Computed values

Crystal  Symmetry  System  Functional  Remark  Result  lab value
In2GaAlN4  Ama2  -  r2SCAN  -  computed electronic band gap 1.22 eV  -
nickel diarsenide  No. 15  -  PBE  -  V/N 18.3 Å^3/atom  NiAs2 (Pnnm): volume 16.29 Å³/atom (diffraction)
tetragonal perovskite lead titanate  -  -  GW (G₀W₀@PBE)  doubtful: the step to a band edge, which was taken from another method's bands, may not hold here  computed electronic band gap 3.58 eV  -
rhombohedral bismuth selenide  No. 166  -  rev-vdW-DF2  -  V/N 29.7 Å^3/atom  volume 28.38 Å³/atom (diffraction)
PtNi<sub>3</sub>  No. 47  -  PBEsol  -  V/N 11.7 Å^3/atom  -
Ga<sub>2</sub>AlBP<sub>4</sub>  No. 6  -  PBE  -  computed electronic band gap 0.75 eV  -
Pb<sub>2</sub>TeO<sub>5</sub>  No. 15  -  PBEsol  -  V/N 14.7 Å^3/atom  volume 14.66 Å³/atom (diffraction)
ordered W<sub>0.5</sub>Mo<sub>0.5</sub>Se<sub>2</sub>  No. 187  +2.4% biaxial strain parallel to (0001)  PBE+D3(BJ)  without LO-TO splitting  maximum zone-center phonon frequency (no LO-TO splitting) 341 cm⁻¹  -
MgScS<sub>2</sub>I  No. 119  -  PET-MAD-S 1.6+D3(BJ) (machine-learned potential)  -  ΔH<sub>f</sub> -1.67 eV/atom  -
ordered Mg<sub>0.5</sub>Cd<sub>0.5</sub>S<sub>0.5</sub>Se<sub>0.5</sub>  No. 156  under uniaxial strain of +1.2% in the [11-20] direction  PBEsol  -  computed electronic band gap 1.59 eV  -
Ag<sub>3</sub>Cd  No. 194  under uniaxial strain of +1.5% in the [0001] direction  PBE  -  DOS within ~0.2 eV of E<sub>F</sub> 0.232 states/eV per atom; energy relative to the unstrained structure 2.045 meV atom⁻¹; axial stress under uniaxial loading (tensile positive) 2.322 GPa  -
Al2TeSe  R3m  -  PBE+D3(BJ)  -  hole conductivity effective mass (directional harmonic mean) 0.329 m₀  -